Simulation summary

## monoclinic Ti₂SrBaO₆ (space group Cm), neutral missing Ti atom (v(Ti)) (site 1 of 2), 30-atom cell, from the pure elements
DFT-PBEsol results
defect formation energy: 15.0 eV

## C54-TiSi₂
DFT-PBEsol results
remark: doubtful: it includes the strain energy of another functional's geometry
energy of formation: -0.7 eV per atom
measured: formation enthalpy = -42.9 kcal/mol (orthorhombic)

## orthorhombic MoHfSi(100) slab (space group Pnma), 10.4 Å film
DFT-r2SCAN results
work function: 3.3 eV

## trigonal Ga₂PSb(112̄0) slab (space group P3m1), 4.1 Å film
DFT-PBEsol results
electron affinity: 3.9 eV

## rhombohedral LiAgCl₂(101̄0) slab (space group R3̄m), 4.3 Å film
MACE-MPA-0 (machine-learned potential) results
surface energy: 0.2 J/m²

## monoclinic PtNiAs₄ (space group P2₁/c)
DFT-PBEsol results
energy of formation: -0.4 eV per atom

## YCl, Cl-site Te (Te(Cl)) in a sheet, 1 in 18
AM05 results
theoretical gap between filled and empty levels: 0.000 eV

## InScN2 (space group Cm), neutral Sc vacancy (site 2 of 3), 36-atom cell
DFT-PBEsol results
net spin moment of the cell: 3 μB
largest spin moment on one atom: 0.501 μB

## tetragonal SnSi₇Ge₈ (space group I4̄m2), neutral Ge-on-Si antisite defect (Ge(Si)) (site 1 of 2), 32-atom cell, from the pure elements
r²SCAN+D3(BJ) results
remark: doubtful: it includes the strain energy of another functional's geometry
defect formation energy: 0.0 eV

## zincblende SnGe(110) slab, 6.5 Å film, hydrogen-capped
vdW-DF-cx results
electron affinity: 3.8 eV

## orthorhombic Hg₄SeS₃ (space group Pmm2)
Stillinger-Weber (force field) results
bulk modulus: 64 GPa

## Hf3Zr2N5 (space group R-3m), neutral Zr vacancy, 30-atom cell
DFT-PBEsol results
density of states within about 0.4 eV of the Fermi level: 0.268 states/eV per atom

## CoNiGeSi (space group Pmn21), (010) surface, 10.5 Å film
DFT-PBE results
density of states within about 0.2 eV of the Fermi level: 0.764 states/eV per atom

## AlAs, (101̄0)-oriented slab, about 14 Å thick, with N for the outermost As
HSE06@PBE results
theoretical band gap: 1.7 eV

## trigonal Pt₂Se₃Te (space group P3m1), 2D sheet, 1 layer
DFT-PBE results
remark: doubtful
ionization potential: 4.9 eV

## rhombohedral NiMnTe₂ (space group R3m)
rev-vdW-DF2 results
density of states within about 0.2 eV of the Fermi level: 0.474 states/eV per atom
mean Fermi velocity: 4.183 10⁵ m/s
spin polarisation near the Fermi level: 32.67 %
largest spin moment on one atom: 3.244 μB

## monoclinic Mo₃Nb₂ (space group C2/m)
MACE-MPA-0 (machine-learned potential) results
volume: 17 Å³ per atom

## rhombohedral Al₂In₃P₃As₂(112̄0) slab (space group R3m), 4.1 Å film
PET-MAD-S 1.6 (machine-learned potential) results
surface energy: 0.6 J/m²

## trigonal Al₂Ta₃Zr₃C₄ (space group P3̄m1), neutral missing Al atom (v(Al)), 36-atom cell, from the pure elements
DFT-r2SCAN results
defect formation energy: 3.5 eV

## orthorhombic MoWSe₄ (space group Pmma), 2D sheet, 1 layer
PET-MAD-S 1.6+D3(BJ) (machine-learned potential) results
cleavage energy: 0.4 J/m²

## orthorhombic PtSi
DFT-PBE results
remark: doubtful: it includes the strain energy of another functional's geometry
energy of formation: -0.6 eV per atom
measured: formation enthalpy = -120 kJ/mol (298.15 K)

## CdMgCl4 (space group C2/m), sheet, 5 layers
PBEsol+D3(BJ) results
remark: doubtful
hole mass (harmonic mean over directions): 1.905 m_e

## cubic CoMoSi(110) slab (space group F4̄3m), 5.9 Å film
DFT-PBE results
density of states within about 0.2 eV of the Fermi level: 0.616 states/eV per atom
largest spin moment on one atom: 0.001 μB

## orthorhombic MoP₂(010) slab (space group Cmc2₁), 16.7 Å film
revPBE results
density of states within about 0.2 eV of the Fermi level: 0.235 states/eV per atom